First-principles data

Compound & Space group & Case & Method & Remark & Result & measured \\
\hline
ordered Sn$_{0.125}$Si$_{0.875}$C & Cm & - & GFN1-xTB (tight binding) & - & volume 11.5 Å³/atom & - \\
KTiSe$_2$ & R3m & -4.5% biaxial strain in (0001), no Poisson relaxation & r²SCAN & - & density of states within about 0.2 eV of the Fermi level 0.333 states/eV per atom; mean Fermi velocity 2.816 10⁵ m/s; spin polarisation near the Fermi level 34.83 %; largest spin moment on one atom 0.743 μB & - \\
SnO & - & isolated sheet, uniaxial ε = +1% along the shortest lattice translation & MS2 & - & electron affinity 2.59 eV & - \\
rhombohedral FeF3 & R-3c & - & r²SCAN & not the ground state & lattice constant a 5.020 Å; lattice constant c 13.46 Å; density 3.826 g/cm³; mean distance to the nearest neighbour 1.936 Å & a = 5.203 Å (295 K, time-of-flight neutron powder diffraction), density 3.52 g/cm³ (D0_12) \\